We ran MACE-MPA-0 (machine-learned potential) on a neutral v_{O} center in Ca4PtBiO [I4mm, #107] (35 atoms per supercell, pure elements as reference) and found that its formation energy is 5.79 eV.
We ran DFT (PBEsol) on a neutral v_{W} center in InWO4F [C2/m, #12] (42-atom host supercell) (remark: doubtful: this method may have relaxed the cell to another structure than the given one) and found that its maximum atom-resolved spin moment is 1.395 μ_B.
We ran DFT (PBEsol) on a neutral v_{O} center (site 2 of 3) in BaSnNb2O8 [P-1, #2] (36-atom host supercell) and found that its calculated maximum gap around the Fermi energy is 2.691 eV and its calculated highest occupied to lowest unoccupied eigenvalue gap is 1.054 eV.
We ran HSE06 hybrid DFT on a Zn_{In} center in InGa5P3As3 [P3m1, #156] (1 out of 4) (remark: doubtful) and found that its total spin magnetic moment of the cell is 0.000 μ_B and its maximum atom-resolved spin moment is 0.000 μ_B.
We ran DFT-LDA on a (010)-oriented surface of ordered CdSe0.5Te0.5 [Pmc21, #26] (thickness t = 7.7 Å) and found that its VBM depth below vacuum is 5.49 eV.
When a neutral v_{Pt} center (next to 6 Pt, 1 Sc and 7 Y) in Y5ScPt6 [C2/m, #12] (24-atom host supercell) is calculated with r2SCAN meta-GGA, the average outward movement of the atoms coordinating the defect site is -0.020 Å and the largest displacement magnitude among host-lattice atoms is 0.103 Å.
When a neutral v_{Mn} center in a sheet of Mg2MnI6 (36-atom host supercell) is calculated with vdW-DF-C09, the total spin magnetic moment of the cell is 13 μ_B and the maximum atom-resolved spin moment is 4.216 μ_B.
Measurements on Ni2Mo3O8 (P63mc) find a = 5.747, c = 9.863 Å (15 K, neutron powder diffraction). When Ni2Mo3O8 [P63mc, #186] is calculated with HSE06 hybrid DFT, the lattice constant a is 5.708 Å and the lattice parameter c is 9.959 Å.
When a neutral La vacancy (next to 2 Ge, 1 P and 3 Te) in La6GeP2Te3 [P-1] (36-atom cell, from the pure elements) is calculated with r2SCAN+SOC (remark: doubtful: it includes the strain energy of another functional's geometry), the formation energy is 4.13 eV.
We ran HSE06 hybrid DFT on a (110)-oriented surface of KLiO [Cmce, #64] (thickness t = 12.8 Å) and found that its average nearest-neighbour interatomic distance is 2.111 Å, its z_max − z_min of the slab's atomic positions is 11.95 Å and its shortest interatomic contact is 1.739 Å.
When a neutral v_{Pb} center in a sheet of PbZnTe2 (36-atom host supercell) is calculated with HISS (remark: doubtful), the electron affinity (EA) is 5.54 eV.
We ran vdW-DF3-opt1 on Ru3Ir2 [P-6m2] and found that its average DOS within approximately ±0.4 eV of the Fermi level is 0.906 states/eV per atom.
When a Sn_{Ga} center in Na3GaI4 [I4/mmm, #139] (1 out of 4) is calculated with r2SCAN+rVV10, the substitution energy E_sub is 1.42 eV.
When CoPt3 [R-3m, #166] is calculated with r2SCAN meta-GGA, the enthalpy of formation is -0.09 eV atom⁻¹.
When a C_{N} center (next to 5 In and 1 Sc) in ordered Sc0.5In0.5N [Pmma, #51] (1 out of 16) is calculated with r2SCAN+rVV10, the substitution energy E_sub is 3.44 eV.
When a (11-20)-oriented surface of InGa3N2As2 [R3m, #160] (thickness t = 3.6 Å) is calculated with HSE06 hybrid DFT, the electron affinity (EA) is 3.44 eV.
When a Co_{Cu} center in AuCu [P-3m1, #164] (1 out of 18) is calculated with r2SCAN meta-GGA, the lattice constant a is 2.785 Å, the lattice parameter c is 8.892 Å, the mean dopant-site bond length (CN = 12) is 2.687 Å and the per-atom volume change ΔV/V_0 is 0.122 %.
We ran DFT (PBEsol) on the (100) surface of Ce2Pd2Cd [P4/mbm] (7.7 Å film) and found that its average nearest-neighbour interatomic distance is 2.844 Å, its z_max − z_min of the slab's atomic positions is 6.260 Å and its shortest interatomic contact is 2.814 Å.
When a Pt_{Rh} center (12-fold site) in YRh3P [I4mm, #107] (1 out of 15) is calculated with DFT (PBEsol), the substitution energy E_sub is -0.31 eV.
When a (100)-oriented surface of YZnRhGe2 [I-4m2, #119] (thickness t = 8.0 Å) is calculated with HSE12s, the calculated band-gap energy is 0.00 eV.
When BaCdOS [P63mc] is calculated with PBEsol+D3, the effective mass of electrons is 0.23 m0.
We ran GFN1-xTB (tight binding) on P substituting for C (next to 1 Si) in SnSi4C3Ge2 [P3m1] (1 in 9) and found that its average DOS within approximately ±0.4 eV of the Fermi level is 0.180 states/eV per atom.
We ran r2SCAN meta-GGA on an O_{S} center (2-fold site) in sodium metathioborate [R-3c, #167] (1 out of 24) and found that its substitution energy E_sub is -3.00 eV.
When Pd3Au3Cu2 [Immm, #71] is calculated with EAM (force field), the G_H is 38.92 GPa, the aggregate Young's modulus Y (VRH) is 107.9 GPa, the Voigt-Reuss-Hill Poisson ratio ν_VRH is 0.386, the v_L (polycrystal) is 3.812 km s⁻¹, the v_t (polycrystal) is 1.641 km s⁻¹ and the Debye temperature Θ_D from the average sound velocity is 224.4 K.